Simulation summary

With r²SCAN, we obtain for the (012) surface of Ti4Ta2Nb5 (P-1, triclinic) a WF of 4.2 eV.
With r²SCAN+rVV10, we obtain for the (010) surface of Na2ZnSnO4 (Pc, monoclinic) a surface energy of 0.7 J/m2.
Calculations on Gd2VO4(AsO4) (I-4m2, tetragonal) with r²SCAN (remark: the magnetic order is undecided) yield a maximum local magnetic moment of 6.88 μB, a magnetization of 0.00 T and a ferromagnetic stabilization energy relative to the lowest competing magnetic order of -1 meV per magnetic atom.
With r²SCAN, we obtain for the (001) surface of SrLaMgRuO6 (Pc, monoclinic) (remark: may be polar) a surface energy of 1.4 J/m2.
Calculations on the (001) surface of Ba2MnTe3 (Pnma) with r²SCAN yield a surface energy of 0.4 J/m2.
Calculations on the (10-1) surface of Sc3PtGe3 (C2/m, monoclinic) with r²SCAN yield a surface energy of 1.4 J/m2.
Calculations on the (110) surface of GeSi2O6 (Ibam, orthorhombic) with r²SCAN yield a surface energy of 0.6 J/m2.
Calculations on Hf3ZrC4 (Pm-3m, cubic) with r²SCAN yield a calculated density of 11.08 g cm⁻³, a decomposition energy ΔEd (compound minus competing phases) of 4 meV per atom, a cohesive energy of the solid of 7.97 eV/atom and an electronic density of states at the Fermi level N(EF) of 0.12 per eV per atom.
Calculations on Ir3Si4 (Pnma, orthorhombic) with r²SCAN yield a magnetic moment of 0.0 μB per atom.
Calculations on silver at the zinc position in ZnO (zinc(II) oxide) with the study of a defect (r²SCAN, along one configuration coordinate) yield a full width at half maximum of the defect emission at 300 K of 0.51 eV and a HR factor of the defect of 11.5.
With r²SCAN, we obtain for Ca4LuO(BO3)3 (lutetium calcium oxyborate) (Cm, monoclinic) a magnetic moment of 0.0 μB per atom.
With r²SCAN, we obtain for Tc2FeRh (I-4m2, tetragonal) a magnetic moment of 0.0 μB per atom.
With r²SCAN+rVV10, we obtain for Cu2PdTe6 (P21/c) a calculated density of 6.59 g cm⁻³, a decomposition energy ΔEd (compound minus competing phases) of 101 meV per atom, a cohesive energy of the solid of 3.13 eV/atom and an electronic density of states at the Fermi level N(EF) of 0.34 per eV per atom.
With r²SCAN, we obtain for Ti2AuAl (P4/mmm) a K0 of 138 GPa.
With r²SCAN, we obtain for the (40-1) surface of Hf2Zr3N4 (C2/m, monoclinic) a WF of 2.8 eV.
Calculations on NiAs-type nickel(II) telluride with r²SCAN+rVV10 (remark: with most of the surface rearranged) yield an elongation of the Wulff shape of 1.18, a Wulff shape flatness of 1, an area fraction of the dominant facet family in the Wulff shape of 99 %, a weighted surface energy of the Wulff shape of 0.473 J/m2, a 5 nm particle formation energy of -0.102 eV/atom and a Wulff shape sphericity Ψ of 0.89.
With r²SCAN+rVV10, we obtain for TaRhSn (F-43m) a magnetic moment of 0.0 μB per atom.
With r²SCAN, we obtain for the (011) surface of Ba2InGaO5 (Imma, orthorhombic) a surface energy of 1.1 J/m2.
With r²SCAN, we obtain for Ti3ReRh2 (P-3m1, trigonal) a calculated density of 10.05 g cm⁻³, a decomposition energy ΔEd (compound minus competing phases) of 29 meV per atom, a cohesive energy of the solid of 6.16 eV/atom and an electronic density of states at the Fermi level N(EF) of 0.86 per eV per atom.
Experiment gives CaFeF5 (P21/c) a volume of 14.11 Å³/atom (diffraction). With r²SCAN+U, we obtain for CaFeF5 (P21/c, monoclinic) a volume per atom of 14 Å³ per atom.
Calculations on ZrVGe (I4/mmm, tetragonal) with r²SCAN yield a calculated density of 6.94 g cm⁻³, a decomposition energy ΔEd (compound minus competing phases) of -87 meV per atom, a cohesive energy of the solid of 5.50 eV/atom and an electronic density of states at the Fermi level N(EF) of 0.34 per eV per atom.
With r²SCAN, we obtain for the (001) surface of Sc3Se2S2 (C2/m) a r2SCAN energy change on adsorption of H2 without dissociation of -0.19 eV.
Calculations on La6MoO12 (R-3, rhombohedral) with r²SCAN+rVV10 yield a volume per atom of 16 Å³ per atom.
Calculations on Bi2O2(SO3) (P1) with HSE06 yield a calculated band gap of 3.2 eV.